DFT results

Crystal	Space group	Case	Method	Remark	Result	expt.
HgGa4Sb4Te	R3m	+2% uniaxial strain along [11-20]	B3PW91	-	calculated band gap 0.55 eV	-
orthorhombic CdHg₂STe₂	No. 21	-	PET-OMAD-S (machine-learned potential)	without LO-TO splitting	highest zone-center phonon frequency 212 cm⁻¹	-
tetragonal LaYCuZn	No. 99	-	N12	-	lowest optical phonon at the zone centre (negative if imaginary) 96.09 cm⁻¹	-
cubic MgTiRuIr	No. 216	ε_biax = +1% in the (111) plane	r²SCAN	-	lowest optical phonon at the zone centre (negative if imaginary) 157.7 cm⁻¹	-
monoclinic Cs₂SrSn₂Se₂S₂	No. 12	-	GGA-PBEsol	-	volume 32.4 Å³ per atom	-
monoclinic CaH₄S₂Br₂	No. 12	-	HSE	without LO-TO splitting	highest zone-center phonon frequency 2656 cm⁻¹	-
tetragonal CrMn₂Ni	No. 123	-	GGA-PBEsol	doubtful	elastic constant C12 163.0 GPa; elastic constant C13 123.7 GPa; elastic constant C33 315.9 GPa; elastic constant C44 98.45 GPa; largest spin moment on one atom 2.466 μB; Poisson's ratio (Hill average) 0.305	-
tetragonal Al₅As₂Sb₃	No. 119	-	GGA-PBEsol	doubtful	static dielectric constant 13.2	-
ScGaN2	Cm	-1% uniaxial strain along [010]	r²SCAN	-	calculated smallest direct gap 2.381 eV	-
LuTaN2O	Pmc21	-	GGA-PBEsol	-	static dielectric constant 37.4	-
triclinic CuCdHgAs₂O₈	No. 1	-	B3LYP	-	net magnetic moment 0.08 μB per atom	-
monoclinic magnesium tantalate	No. 12	-	MS0	doubtful	hole mass (harmonic mean over directions) 2.890 m_e	-
SrAl2SnSi	I4mm	-	SCAN+rVV10	doubtful	density of states within about 0.2 eV of the Fermi level 0.267 states/eV per atom	-
hexagonal AgCuGa₂O₄	No. 187	ε_biax = -3.6% in the (0001) plane	DFT-LDA	without LO-TO splitting	highest zone-center phonon frequency 778 cm⁻¹	-
rhombohedral Mg₂Pb₂SnS₅	No. 160	at 4 GPa	r²SCAN+SOC	-	volume 21.4 Å³ per atom	-
rhombohedral In₃GaAlSb₅	No. 160	-	MS0	doubtful: it includes the strain energy of another functional's geometry	formation energy -0.14 eV per atom	-
RbAgHfF6	P312	-	HSE	-	mean electron effective mass 0.69 electron masses	-
InGaPAs	P3m1	+0.8% biaxial strain in the (10-10) plane	HSE	-	volume 24.6 Å³ per atom	-
LiHfPtAl	F-43m	-	GW (G₀W₀@HSE06)	-	calculated band gap 1.96 eV	-
orthorhombic Al₅PAsSb₃	No. 44	at 3 GPa	GGA-PBEsol	without LO-TO splitting	highest zone-center phonon frequency 401 cm⁻¹	-
MgSn3O4	Cmcm	on the lattice of MgZn3O4	GGA-PBEsol	-	mean distance to the nearest neighbour 1.918 Å; mean distance from the Sn site to its 4 nearest neighbours 2.199 Å	-
Ruddlesden-Popper strontium orthotitanate	No. 139	+1.5% [001]/[110] shear strain	DSH	-	calculated smallest direct gap 4.915 eV	-
half-Heusler TiPtGe	No. 216	+2% [001] uniaxial strain, lateral dimensions fixed	GGA-PBEsol	without LO-TO splitting	highest zone-center phonon frequency 240 cm⁻¹	-
B2 YCd	No. 221	-	r²SCAN+D3(BJ)	-	volume 25.6 Å³ per atom	volume 25.72 Å³/atom (diffraction)
rhombohedral aluminium carbide	-	uniaxial strain ∥ [11̄00]: -0.5%	DFT-LDA	-	volume 11.2 Å³ per atom	unstrained Al4C3 (R-3m): volume 11.42 Å³/atom (diffraction)
tetragonal Nb₇Au	No. 123	at 8 GPa	GGA-PBEsol	without LO-TO splitting	highest zone-center phonon frequency 260 cm⁻¹	-
InAl3P2Sb2	R3m	+1.5% biaxial strain in the (0001) plane, other dimensions held	GGA-PBEsol	-	energy relative to the unstrained cell 5.229 meV/atom; mean in-plane stress, positive in tension 2.104 GPa	-
orthorhombic SnPb₄S₂Se₃	No. 44	-	HSE	-	calculated band gap 0.54 eV	-
trigonal HfVPtS₆	No. 156	-	r²SCAN+rVV10	-	lowest optical phonon at the zone centre (negative if imaginary) -158.2 cm⁻¹	-
Co2IrAl3	P4/mmm	-	PBEsol+SOC	-	density of states within about 0.2 eV of the Fermi level 0.383 states/eV per atom; largest spin moment on one atom 0.202 μB; largest orbital moment on one atom, in size 0.011 μB	-
BaPbCdO2Cl2	Cm	on the lattice of SrPbCdO2Cl2	HSE	-	calculated band gap 3.91 eV	-
zinc-blende BP	F-43m	-2% uniaxial strain along [110]	HSE	-	calculated smallest direct gap 4.011 eV	BP (F-43m): smallest direct gap 4.25 eV (film, photo- and electroreflectance)